Experimentally, In0.25Ga0.75N (alloy, P63mc) has a thermal conductivity of 2.8 W/(m K) (film, 608 nm, 295 K, time-domain thermoreflectance). HSE06 predicts that cubic InGa₃N₄ (P4̄3m) (temperature: 300) has a lattice thermal conductivity along c at 300 K by the Boltzmann equation in HSE06 of 95.98 W/(m K). HSE06 gives monoclinic Si₃As₄ (C2/m) (temperature: 300) a lattice thermal conductivity along c at 300 K by the Boltzmann equation in HSE06 of 6.68 W/(m K). HSE06 gives tetragonal Be₂GeSiN₄ (I4̄) (temperature: 300, grain: 1000) a lattice thermal conductivity along c at 300 K by the Boltzmann equation in HSE06 of 113.29 W/(m K). HSE06 predicts that zinc-blende BeS (F-43m) (temperature: 300, grain: 20) has a lattice thermal conductivity along c at 300 K by the Boltzmann equation in HSE06 of 168.75 W/(m K). HSE06 gives hexagonal ErHS (P6̄m2) (temperature: 300, grain: 20) a lattice thermal conductivity along c at 300 K by the Boltzmann equation in HSE06 of 20.95 W/(m K). HSE06 predicts that trigonal NaGa₃SnP₄ (P3m1) (temperature: 300) has a lattice thermal conductivity along c at 300 K by the Boltzmann equation in HSE06 of 1.34 W/(m K). HSE06 predicts that monoclinic K₇Ba₅Cu₇O₁₂ (Cm) (temperature: 300) has a lattice thermal conductivity along c at 300 K by the Boltzmann equation in HSE06 of 1.51 W/(m K). HSE06 predicts that monoclinic Bi₂Ti₂O₇ (P2₁) (temperature: 300) has a lattice thermal conductivity along c at 300 K by the Boltzmann equation in HSE06 of 1.05 W/(m K). HSE06 gives orthorhombic Cs₂Te₃ (Cmc2₁) (temperature: 300) a lattice thermal conductivity along c at 300 K by the Boltzmann equation in HSE06 of 0.24 W/(m K). HSE06 gives delafossite YCuO₂ (R3̄m) (temperature: 300) a lattice thermal conductivity along c at 300 K by the Boltzmann equation in HSE06 of 36.98 W/(m K). In experiments on AlAs (F-43m), the thermal conductivity is 84 W/(m K) (bulk, approximate value). HSE06 gives zinc-blende AlAs (F-43m) (temperature: 300) a lattice thermal conductivity along c at 300 K by the Boltzmann equation in HSE06 of 97.91 W/(m K). In the lab, SiO2 (P42/mnm) shows a thermal conductivity of 80 W/(m K) (single crystal, 295 K, time-domain thermoreflectance). HSE06 predicts that stishovite (SiO₂) (P4₂/mnm) (temperature: 300) has a lattice thermal conductivity along c at 300 K by the Boltzmann equation in HSE06 of 125.75 W/(m K). HSE06 gives hexagonal ScHSe (P6̄m2) (temperature: 300, grain: 20) a lattice thermal conductivity along c at 300 K by the Boltzmann equation in HSE06 of 19.61 W/(m K). As measured, GaN (P63mc) has a thermal conductivity of 2 W/(cm K) (single crystal, 1e+18 carriers per cm³, along c, 298 K, n-type, laser flash). HSE06 gives zincblende GaN (temperature: 300) a lattice thermal conductivity along c at 300 K by the Boltzmann equation in HSE06 of 226.32 W/(m K) and a rise in the lattice thermal conductivity in HSE06 at 300 K with one isotope of each element of 44.2 %. When SiC (4H, P63mc) is measured, the thermal conductivity is 345 W/(m K) (single crystal, along c, 300 K, semi-insulating). HSE06 predicts that 2H-SiC (temperature: 300) has a lattice thermal conductivity along c at 300 K by the Boltzmann equation in HSE06 of 481.89 W/(m K). HSE06 gives monoclinic KCaWReO₈ (P2/c) (temperature: 300) a lattice thermal conductivity along c at 300 K by the Boltzmann equation in HSE06 of 1.09 W/(m K).